Calculated properties

Crystal	Symmetry	System	Theory	Result	experimental value
LaIrAuGa2	P4/nmm	-	r²SCAN	lattice constant a 4.347 Å; lattice constant c 10.55 Å; density 11.12 g/cm³; mean distance to the nearest neighbour 2.679 Å; shortest distance between two atoms 2.465 Å	-
ScCu2Si2	I4/mmm	-	r²SCAN	lattice constant a 3.804 Å; lattice constant c 10.03 Å	-
AgC4N3	Ima2	-	rVV10	lattice constant a 7.907 Å; lattice constant b 9.652 Å; lattice constant c 6.439 Å	a = 8.008, b = 10.072, c = 6.228 Å (single crystal, 250 K, single-crystal X-ray diffraction, on the paper's own axes)
Cs5AgBr4	I4/mmm	K substituting for Cs (next to 6 Br), 20% K	HSE06	lattice constant a 5.183 Å; lattice constant c 36.50 Å; mean distance from the doped site to its 6 nearest neighbours 3.575 Å; change in volume per atom -4.306 %	-
RhIn2	Fm-3m	-	r²SCAN	lattice constant a 6.321 Å; density 8.747 g/cm³; mean distance to the nearest neighbour 2.737 Å; shortest distance between two atoms 2.737 Å	-
BaMgF4	Cmc21	Zn_Mg, site fraction 1/4	HSE06	lattice constant a 4.132 Å; lattice constant b 14.74 Å; lattice constant c 5.870 Å; mean distance from the doped site to its 6 nearest neighbours 2.049 Å; change in volume per atom 0.804 %	-
NaLi2AcP2	P-3m1	-	r²SCAN	lattice constant a 4.407 Å; lattice constant c 7.252 Å	-
VRuAg2	P4/nmm	-	r²SCAN	lattice constant a 2.945 Å; lattice constant c 14.25 Å; density 9.878 g/cm³; mean distance to the nearest neighbour 2.669 Å; shortest distance between two atoms 2.458 Å	-
Pd3Au8	C2/m	-	r²SCAN	lattice constant a 9.025 Å; lattice constant b 4.085 Å; lattice constant c 10.37 Å	-
CaBi2TiO6	R3	Cd_Bi (3-fold site), site fraction 1/6	r²SCAN	lattice constant a 5.720 Å; lattice constant c 14.65 Å; mean distance from the doped site to its 3 nearest neighbours 2.329 Å; change in volume per atom -1.837 %	-
Fe3Ga2	R-3m	Sn_Ga, site fraction 1/14	PBEsol	lattice constant a 4.057 Å; lattice constant c 12.88 Å; mean distance from the doped site to its 14 nearest neighbours 2.735 Å; change in volume per atom 1.699 %	-
Ba2Au2SnAs	P-6m2	Zn substituting for As, 1 in 4	r²SCAN	lattice constant a 4.677 Å; lattice constant c 9.464 Å; mean distance from the doped site to its 3 nearest neighbours 2.627 Å; change in volume per atom -0.021 %	-
Al7P3AsSb3	R3m	Si_P (site 2 of 3), site fraction 1/9	r²SCAN	lattice constant a 4.093 Å; lattice constant c 71.18 Å; mean distance from the doped site to its 4 nearest neighbours 2.448 Å; change in volume per atom 0.428 %	-
InGa4P5	R3m	Zn substituting for Ga (site 2 of 4), 8.33% Zn	r²SCAN	lattice constant a 3.915 Å; lattice constant c 47.92 Å; mean distance from the doped site to its 4 nearest neighbours 2.369 Å; change in volume per atom -0.383 %	-
MoPd2Ge3	Pmc21	-	r²SCAN	lattice constant a 3.557 Å; lattice constant b 9.416 Å; lattice constant c 5.658 Å	-
RbAgF3	I4/mcm	O_F (site 2 of 2), 4.17% O doping	PBEsol	lattice constant a 6.179 Å; lattice constant c 8.541 Å; mean distance from the doped site to its 2 nearest neighbours 2.009 Å; change in volume per atom -0.531 %	-
NbIr	P4/mmm	Ag substituting for Ir, 1 in 16	r²SCAN	lattice constant a 2.862 Å; lattice constant c 3.888 Å; mean distance from the doped site to its 12 nearest neighbours 2.877 Å; change in volume per atom 0.560 %	-
Y2HfN3	P-3m1	Ta substituting for Hf, 1 in 4	r²SCAN	lattice constant a 3.335 Å; lattice constant c 8.272 Å; mean distance from the doped site to its 6 nearest neighbours 2.253 Å; change in volume per atom -1.045 %	-
Sc2Ni3Zn	P63/mmc	-	r²SCAN	lattice constant a 4.994 Å; lattice constant c 7.805 Å	-
ScTe	P63/mmc	Zr substituting for Sc, 1 in 16	r²SCAN	lattice constant a 4.122 Å; lattice constant c 13.78 Å; mean distance from the doped site to its 6 nearest neighbours 2.978 Å; change in volume per atom -0.154 %	-
K8Na3Tl13	R-3m	Cs_K (12-fold site), site fraction 1/8	r²SCAN	lattice constant a 11.23 Å; lattice constant c 23.59 Å; mean distance from the doped site to its 12 nearest neighbours 3.796 Å; change in volume per atom 2.767 %	-
LiTlSSe	I212121	-	r²SCAN	lattice constant a 5.799 Å; lattice constant b 5.954 Å; lattice constant c 11.80 Å	-
MgCu3Ga2	P63/mmc	-	r²SCAN	lattice constant a 4.157 Å; lattice constant c 11.33 Å; density 6.938 g/cm³; mean distance to the nearest neighbour 2.521 Å; shortest distance between two atoms 2.439 Å	-
Ca2Ag3AlSn4	C222	Zn_Sn (site 3 of 3), site fraction 1/12	r²SCAN	lattice constant a 6.199 Å; lattice constant b 6.234 Å; lattice constant c 12.33 Å; mean distance from the doped site to its 5 nearest neighbours 2.618 Å; change in volume per atom -1.423 %	-
ZrNi4In	F-43m	Au_Ni, site fraction 1/16	r²SCAN	lattice constant a 6.922 Å; mean distance from the doped site to its 6 nearest neighbours 2.535 Å; change in volume per atom 2.677 %	-
Ba2SiS4	P21/m	-	r²SCAN	lattice constant a 6.679 Å; lattice constant b 6.776 Å; lattice constant c 8.933 Å	-
TaSi2	P3112	Ru_Si, site fraction 1/18	r²SCAN	lattice constant a 4.777 Å; lattice constant c 6.613 Å; mean distance from the doped site to its 14 nearest neighbours 2.837 Å; change in volume per atom 0.860 %	-
Sr2Rh4BiSb3	C222	-	PBEsol	lattice constant a 6.423 Å; lattice constant b 6.443 Å; lattice constant c 10.67 Å	-
tetragonal SrTiO3	I4/mcm	Cl_O (4-fold site), site fraction 1/24	r²SCAN	lattice constant a 5.604 Å; lattice constant c 7.853 Å; mean distance from the doped site to its 2 nearest neighbours 2.309 Å; change in volume per atom 3.452 %	-
HfZrNb2N4	P-6m2	B_N (next to 3 Nb and 3 Zr), site fraction 1/16	r²SCAN	lattice constant a 3.074 Å; lattice constant c 11.06 Å; mean distance from the doped site to its 6 nearest neighbours 2.258 Å; change in volume per atom 1.008 %	-
Ba3CaNi	R-3m	Cu_Ni, site fraction 1/7	PBEsol	lattice constant a 8.589 Å; lattice constant c 10.50 Å; mean distance from the doped site to its 6 nearest neighbours 3.127 Å; change in volume per atom 1.291 %	-
CaMg4Ir	Pmma	Co_Ir, site fraction 1/4	r²SCAN	lattice constant a 8.654 Å; lattice constant b 4.228 Å; lattice constant c 7.507 Å; mean distance from the doped site to its 9 nearest neighbours 2.718 Å; change in volume per atom -0.764 %	-